Task: estimate the SevenNet-l3i5+D3(BJ) (machine-learned potential) result for tetragonal SrHfO3 (strontium hafnium oxide) (space group P4mm, no. 99) (remark: doubtful).
Answer: formation energy -3.46 eV/atom
As measured, SrHfO3 (Pnma) has a formation enthalpy of -1784 kJ/mol (298 K, Kubaschewski's thermochemical tables).